1. As2Te2S [R-3m]: HSE06 hybrid DFT calculated VBM–CBM gap 0.95 eV
2. Th2OsSi2 [C2/m]: r²SCAN+rVV10 average volume per atom 21.5 Å^3/atom
3. Y₂Ir₂O₇ (yttrium iridium oxide) [Fd3̄m, No. 227], (111)-oriented surface: RPBE CO adsorption energy (RPBE) -2.219 eV
4. In₂BiAs (indium bismuth arsenide) [P4̄m2, No. 115]: r²SCAN+rVV10 elongation of the equilibrium crystal habit 1.01, flatness of the Wulff construction 1, area fraction of the dominant facet family in the Wulff shape 63 %, average surface energy of the equilibrium crystal shape 0.495 J m-2, E_f of a 5 nm nanoparticle -0.024 eV/atom, ECS sphericity 0.93
5. body-centered cubic Mo, isolated Ta solute atom: r2SCAN meta-GGA enthalpy of solution of Ta substituting for Mo -0.60 eV, ΔH_sol(Ta on Mo site) at saturation -0.02 eV, volume change per Ta atom substituting for Mo 2.0 Å3
6. EuGe2-type CaSi₂ [P3̄m1, No. 164]: r2SCAN meta-GGA E_form -0.41 eV/atom; vs experimental value: CaSi2 (C12, R-3m): formation enthalpy = -151 kJ/mol (298 K)
7. AgCuIn₂Te₄ (silver copper indium telluride) [I4̄, No. 82], (110)-oriented surface: r²SCAN+rVV10 specific surface energy 0.43 J m-2
8. ErAgSe₂ (erbium silver selenide) [P2₁2₁2₁, No. 19]: r²SCAN+rVV10 E_form -1.41 eV/atom
9. Hf₂TiC₂ (hafnium titanium carbide) [Fddd, No. 70]: r²SCAN+rVV10 E_form -0.92 eV/atom
10. β-NaCaAlF₆: HSE06 hybrid DFT calculated VBM–CBM gap 9.58 eV
11. TiFeNi₆ intermetallic [P4/mmm, No. 123]: r2SCAN meta-GGA maximum local magnetic moment 3.30 μ_B, volume magnetization μ0M 0.69 T, magnitude of the spin polarization at the Fermi level 69 %, ferromagnetic stabilization energy relative to the lowest competing magnetic order 109 meV per magnetic atom
12. CdI2-type MgI₂: rev-vdW-DF2 average volume per atom 34.3 Å^3/atom; vs experimental value: volume = 34.18 Å³/atom (150 K, diffraction)